Calculated properties

r2SCAN meta-GGA run on Cu2GeS4Sr (I-42m, No. 121) finished: atomic volume = 20.4 Å³ per atom [experiment: Cu2GeS4Sr (P32): volume = 20.81 Å³/atom (diffraction)]
r2SCAN meta-GGA run on ordered Mg0.25Cd0.25Zn0.5O (Pm, No. 6) finished: atomic volume = 12.8 Å³ per atom